| crystal | space group | system | expt. | functional | remark | result |
|---|---|---|---|---|---|---|
| TiRuCu4 | F-43m | - | - | PET-MAD-S 1.6 (machine-learned potential) | - | lowest optical phonon at the zone centre (negative if imaginary) 108.5 cm⁻¹ |
| InAgSn$_8$ | C222 | - | - | DFT (PBEsol) | - | formation energy 0.0 eV per atom |
| Pd$_6$Au$_2$Zn$_3$Cd | I4mm | - | - | DFT (PBEsol) | without LO-TO splitting | highest zone-center phonon 223 cm⁻¹ |
| CaOF | C2/m | - | - | DFT (PBEsol) | - | elastic Debye temperature 520.8 K |
| indium sulfide bromide (InSBr) | Pmn2$_1$ | - | - | BEEF-vdW | - | computed band gap 1.5 eV |
| MgLaAu₂Zn₂ | P3̄m1 | - | - | revTPSS | - | formation energy -0.5 eV per atom |
| In$_2$AlGaTe$_6$ | P1 | - | - | r2SCAN meta-GGA | - | formation energy -0.5 eV per atom |
| omeiite (OsAs$_2$) | Pnnm | - | volume = 16.66 Å³/atom (298 K, diffraction) | DFT (PBEsol) | - | volume 17 Å³ per atom |
| Al$_3$AsSb$_2$ | I-4m2 | -2.4% biaxial strain in the (001) plane | - | r2SCAN meta-GGA | - | energy relative to the unstrained cell 9.966 meV/atom; mean in-plane stress, positive in tension -2.513 GPa |
| GaAlB$_2$N$_4$ | R3m | - | - | PET-OMAD-S (machine-learned potential) | - | lowest optical phonon at the zone centre (negative if imaginary) 117.8 cm⁻¹; mean lattice thermal conductivity at 300 K 36.09 W/(m K); lattice thermal conductivity across the c axis at 300 K 44.40 W/(m K); mean lattice thermal conductivity at 300 K with a single isotope of each element 37.56 W/(m K) |
| ordered W$_{0.5}$Mo$_{0.5}$Pt | Pmmm | - | - | PBEsol+DMFT | - | largest lasting moment of a d shell in the paramagnet 0.142 μB; largest instantaneous moment of a d shell 1.753 μB; mass enhancement of the quasiparticles 1.052 |
| germanium(IV) sulfide (GeS$_2$) | I-42d | at 4 GPa | GeS2 (I-42d) at ambient pressure: volume = 22.88 Å³/atom (diffraction) | DFT (PBEsol) | - | volume 20 Å³ per atom |
| HfZrV10 | C2/m | +1.6% biaxial strain in the (001) plane, other dimensions held | - | HSE06 hybrid DFT | - | computed band gap 0.0 eV |
| Ga$_2$Se$_2$S | Cm | -4.5% biaxial strain in the (100) plane | - | PET-OMAD-S+D3(BJ) (machine-learned potential) | - | lowest optical phonon at the zone centre (negative if imaginary) 42.23 cm⁻¹ |
| Be$_2$Mg$_3$Se$_5$ | R3m | - | - | LAK | - | computed band gap 3.7 eV |
| Ca$_3$SeC$_3$ | Cmmm | +1% uniaxial strain along [010] | - | MS1 | - | energy relative to the unstrained cell 0.995 meV/atom; uniaxial stress, positive in tension 1.648 GPa |
| YScGe | P4/nmm | - | - | r2SCAN meta-GGA | - | resistivity times mean free path, ρλ (along c) 27.25 10⁻¹⁶ Ω m² |
| ZnTiN2 | I-42d | - | - | optB88-vdW | - | hole mass (harmonic mean over directions) 0.954 m_e |
| VIr$_2$Zn | P4/mmm | - | - | DFT (PBEsol) | - | resistivity times mean free path, ρλ (mean over directions) 6.329 10⁻¹⁶ Ω m²; resistivity times mean free path, ρλ (in the basal plane) 6.008 10⁻¹⁶ Ω m²; resistivity times mean free path, ρλ (along c) 7.085 10⁻¹⁶ Ω m²; Poisson's ratio (Hill average) 0.320; longitudinal speed of sound in a polycrystal 5.027 km/s; transverse speed of sound in a polycrystal 2.587 km/s |
| indium(III) nitride (InN) | - | -2.4% uniaxial strain along [11-20], other dimensions held | - | r2SCAN meta-GGA | - | energy relative to the unstrained cell 6.440 meV/atom; uniaxial stress, positive in tension -5.592 GPa |
| AgSn$_2$ | Fm-3m | +1.6% biaxial strain in the (111) plane, other dimensions held | - | vdW-DF | without LO-TO splitting | highest zone-center phonon 95 cm⁻¹ |
| BaZn3Al4 | P4/mmm | - | - | DFT (PBEsol) | - | phonon-limited resistivity at 300 K 13 μΩ cm |
| ScZrRuCo | P4mm | +2.4% biaxial strain in the (100) plane | - | r2SCAN meta-GGA | - | lattice constant c 6.460 Å; density 7.338 g/cm³; mean distance to the nearest neighbour 2.776 Å; shortest distance from Co to its first shell of neighbours 2.751 Å; longest distance from Co to its first shell of neighbours 3.317 Å; strain normal to the (100) plane -1.318 % |
| pyrite-type zinc peroxide | - | - | density = 5.6 g/cm³ (cubic, X-ray density, Z = 4), a = 4.871 Å (cubic, X-ray diffraction) | r2SCAN meta-GGA | - | density 5.558 g/cm³; mean distance to the nearest neighbour 1.695 Å; lattice constant a 4.882 Å; mean distance from the Zn site to its 6 nearest neighbours 2.101 Å |